DFT results

Cs2GaInI6 in P4/mmm / DFT-HSE06 / DOS within ~0.2 eV of EF: 0.179 states/eV per atom
C4H12F4O2Te2Pb2 in P-1, no. 2, at 4.5 GPa / r2SCAN+rVV10+SOC / orientationally averaged effective hole mass (harmonic average): 1.652 m_0
Zr6CN4O in C2, +3% biaxial strain in the (001) plane, other dimensions held / DFT-PBEsol / DOS within ~0.4 eV of EF: 0.322 states/eV per atom / E_strained − E_unstrained: 36.29 meV per atom / average of the two in-plane principal stresses (tension taken as positive): 15.14 GPa
Cs2MnF2I4 in I4/mmm, no. 139 / DFT-r2SCAN / crystal density: 4.092 g cm⁻³ / avg. NN distance rNN: 2.695 Å
Zr2Se3 (zirconium selenide) in R-3, no. 148 / PET-MAD-S 1.6 (machine-learned potential) / lowest Γ-point phonon frequency excluding acoustic modes (imaginary reported as negative): 76.45 cm⁻¹
NiBiNO in P4/nmm, no. 129, at 12 GPa / r2SCAN-L / cell volume per atom: 12.4 Å³ per atom
CsBaHgBi in F-43m / DFT-PBEsol / calculated direct band gap: 0.910 eV
ZrPtSi (zirconium platinum silicide) in Pnma, no. 62 / DFT-r2SCAN / formation energy: -1.24 eV atom⁻¹
6H-ZnS, +1.5% uniaxial strain along [11-20] / SevenNet-l3i5 (machine-learned potential) / cell volume per atom: 20.4 Å³ per atom; vs experimental value: unstrained ZnS (16-layer polytype, P63mc): volume = 19.78 Å³/atom (diffraction)
intermetallic MgPd3Cu2 in P-3m1, no. 164 / PET-OMAD-S (machine-learned potential) / C44: 40.62 GPa / VRH Poisson's ratio: 0.357 / polycrystalline longitudinal sound velocity: 4.637 km s⁻¹ / S-wave velocity of the polycrystalline material: 2.189 km s⁻¹ / θD from the mean sound velocity: 306.8 K
Ta2GeSeTe in P3m1, no. 156 / rev-vdW-DF2 / C33: 63.75 GPa / C44: 16.27 GPa / VRH Poisson's ratio: 0.268
V3NbRu2 in P4/mmm / SevenNet-l3i5 (machine-learned potential) / compression modulus: 245 GPa
intermetallic MgPd2Ag in Fm-3m, no. 225 / MACE-MPA-0 (machine-learned potential) / lowest Γ-point phonon frequency excluding acoustic modes (imaginary reported as negative): 109.6 cm⁻¹
Pb2CdBeSe4 (lead cadmium beryllium selenide) in P3m1, no. 156 / PET-MAD-S 1.6 (machine-learned potential) / cell volume per atom: 29.7 Å³ per atom
WTiS4 in Cm / HSE06+D3(BJ) / calculated bandgap energy: 0.00 eV
Li2CuPS4 in I-42m, no. 121 / MACE-MPA-0 (machine-learned potential) (remark: without LO-TO splitting) / highest optical phonon frequency at Γ: 465 cm⁻¹
C5N4 in R3c, no. 161 / HSE06+D3 / lattice constant a: 8.983 Å / cell length c: 11.58 Å / crystal density: 1.429 g cm⁻³ / avg. NN distance rNN: 1.185 Å / minimum distance from N to its nearest neighbors: 1.147 Å / longest N–neighbour distance in the first coordination sphere: 1.148 Å; vs experimental value: a = 9.062, c = 11.625 Å
K4InBrCl4 in Cm, no. 8, -2.4% biaxial strain in the (001) plane / DFT-HSE06 / calculated bandgap energy: 3.98 eV
CuCrO4 (copper chromium oxide) in Cmcm, no. 63, +1.6% uniaxial strain along [100] / HLE17 / spin polarisation of the electronic states near the Fermi level: -90.80 % / maximum atom-resolved spin moment: 0.545 μB
BaNbP2 (barium niobium phosphide) in R-3m, no. 166 / PET-MAD-S 1.6 (machine-learned potential) / lowest Γ-point phonon frequency excluding acoustic modes (imaginary reported as negative): 96.93 cm⁻¹
CrNbO3 (chromium niobium oxide) in R-3, no. 148 / DFT-PBEsol / net magnetization: 0.48 μB per atom
La2Si2O7 in C2/m, no. 12 / DFT-r2SCAN / cell volume per atom: 14.7 Å³ per atom; vs experimental value: La2Si2O7 (P-1): volume = 13.17 Å³/atom (diffraction)
CuTa2O6 (copper tantalum oxide) in P4_2/mnm, no. 136 / SevenNet-l3i5 (machine-learned potential) / formation energy: -2.28 eV atom⁻¹
Mg3CdPbSeTe4 in Cm, no. 8 / DFT-PBEsol / lowest Γ-point phonon frequency excluding acoustic modes (imaginary reported as negative): 23.69 cm⁻¹
CdSiO3 in P21/c, +2% uniaxial strain along [010] / mTASK (remark: doubtful) / orientationally averaged effective hole mass (harmonic average): 2.945 m_0
intermetallic VAg3 in Pm-3m, no. 221 / SevenNet-0 (machine-learned potential) / lowest Γ-point phonon frequency excluding acoustic modes (imaginary reported as negative): 115.1 cm⁻¹
intermetallic MoRu5CoAl5 in I-4m2, no. 119 / DFT-r2SCAN / crystal density: 8.309 g cm⁻³ / avg. NN distance rNN: 2.566 Å / lattice constant a: 4.213 Å / cell length c: 17.91 Å / average Mo-site bond length (8 nearest neighbors): 2.602 Å
PdPtTe4 (palladium platinum telluride) in Pca2_1, no. 29 / MACE-MPA-0 (machine-learned potential) / formation energy: -0.32 eV atom⁻¹
FeGe2SeTe2 in C2/m, no. 12 / DFT-HSE06 (remark: doubtful: the cell's symmetry or starting geometry may have kept it from a lower structure) / net magnetization: 0.00 μB per atom
intermetallic Co2PtNi3 in P3m1, no. 156 / DFT-PBEsol / lattice constant a: 2.554 Å / cell length c: 12.17 Å / crystal density: 11.81 g cm⁻³ / avg. NN distance rNN: 2.459 Å / minimum distance from Pt to its nearest neighbors: 2.554 Å / longest Pt–neighbour distance in the first coordination sphere: 2.639 Å
intermetallic PdAg2Cu3Sn6 in P3m1, no. 156, -1% uniaxial strain along [0001] / DFT-PBEsol / cell volume per atom: 19.8 Å³ per atom
MgSc2SnO6 in P-6m2 / DFT-PBEsol / formation energy: -2.72 eV atom⁻¹